DFT results

Within optB86b-vdW, AlCl3 (space group #12) is found to have a computed E_g of 5.05 eV.
When AgGaS2 (I-42d) is measured, the volume is 21.15 Å³/atom (diffraction). tetragonal AgGaS2 was studied in HSE06 hybrid DFT, where its mean atomic volume equals 21.7 Å^3/atom.
Measurements on Mg10Si3O14(OH)4 (superhydrous B, Pnnm) find a formation enthalpy of -9328 kJ/mol (298 K, drop-solution calorimetry). Within vdW-DF3-opt2, Mg10Si3O14(OH)4 (space group #34) is found to have an enthalpy of formation of -2.66 eV per atom.
Experimentally, BiSBr (Pnma) has a = 8.02, b = 4.01, c = 9.7 Å (diffraction, on the paper's own axes). Within BEEF-vdW, demicheleite-(Br) (BiSBr) is found to have a lattice parameter a of 8.604 Å, a b-axis lattice constant of 4.136 Å and a cell parameter along the c axis of 10.527 Å.
In the lab, Li(H2SeO3)(HSeO3) (Pc) shows an optical gap of 4.9 eV (single crystal, 298 K, approximate value, optical absorption edge). Within DFT (PBE), Li(H2SeO3)(HSeO3) (space group Pc) is found to have a computed E_g of 4.31 eV.
In experiments on CsSmGeSe4 (P212121), the band gap is 2.2 eV. Within HISS, CsSmGeSe4 (space group #19) (after r2SCAN+rVV10 structural relaxation) (remark: 4f levels left out) is found to have a computed minimum direct energy gap of 2.98 eV.
Within optB88-vdW, Heusler Ni2HfAl is found to have a net magnetic moment μ of 0.00 μB per atom.
Gd2CuO4 (space group I4/mmm) was studied in r2SCAN0, where its computed minimum direct energy gap equals 4.55 eV.
HfRh (space group #221) was studied in DFT (PBEsol), where its net magnetic moment μ equals 0.00 μB per atom.
When Tl3VS4 (I-43m) is measured, the volume is 26.41 Å³/atom (diffraction). Within DFT-LDA, Tl3VS4 (space group #217) is found to have a mean atomic volume of 24.5 Å^3/atom.
Experimentally, PbWO4 (I41/a) has a formation enthalpy of -1122 kJ/mol (298 K). scheelite-type PbWO4 was studied in vdW-DF-cx, where its enthalpy of formation equals -1.97 eV per atom.
FeSi-type OsSi was studied in r2SCAN meta-GGA, where its binding energy per atom relative to free atoms equals 6.77 eV per atom.